MnTe (P63/mmc): calculated and measured properties

### Band gap
| source | value | notes |
|---|---|---|
| PBE+rVV10L | 0.00 eV | calculated |
| vdW-DF | 0.00 eV | calculated |
| WC | 0.00 eV | calculated |
| RPBE | 0.00 eV | calculated |
| AM05 | 0.00 eV | calculated |
| PBEsol+SOC | 0.00 eV | calculated |
| PBEsol | 0.00 eV | calculated |
| WC+SOC | 0.00 eV | calculated |
| rSCAN | 0.16 eV | calculated |
| r2SCAN | 0.23 eV | calculated |
| revTPSS | 0.00 eV | calculated |
| LDA (VWN) | 0.00 eV | calculated |
| expt. | 1.3 eV | roughly, an indirect gap, at liquid-helium temperature, on a bulk sample |

### Lattice constant c
| source | value | notes |
|---|---|---|
| PBEsol | 6.239 Å | calculated |
| expt. | 6.71 Å | NiAs type (B8) |

### Density
| source | value | notes |
|---|---|---|
| PBEsol | 7.053 g/cm³ | calculated |
| expt. | 6 g/cm³ | hexagonal, 298 K |
| expt. | 6.14 g/cm³ | α, NiAs type, from older lattice constants, X-ray lattice constants |
| expt. | 6.08 g/cm³ | α, NiAs type, 293 K, X-ray unit cell volume |
| expt. | 6.062 g/cm³ | α, NiAs type, 298 K, X-ray unit cell volume |

### Direct gap
| source | value | notes |
|---|---|---|
| rSCAN | 0.82 eV | calculated |
| r2SCAN | 0.87 eV | calculated |
| expt. | 1.3 eV | smallest direct gap, NiAs type, approximate |

### Lattice constant a
| source | value | notes |
|---|---|---|
| PBEsol | 3.988 Å | calculated |
| expt. | 4.158 Å | NiAs type |
| expt. | 4.15 Å | hexagonal |

### Volume
| source | value | notes |
|---|---|---|
| r2SCAN | 24.48 Å³/atom | calculated |
| PBEsol | 21.49 Å³/atom | calculated |
| LDA | 21.51 Å³/atom | calculated |
| MACE-MPA-0 (machine-learned potential) | 23.92 Å³/atom | calculated |
| expt. | 25.20 Å³/atom | diffraction |
| expt. | 24.89 Å³/atom | diffraction |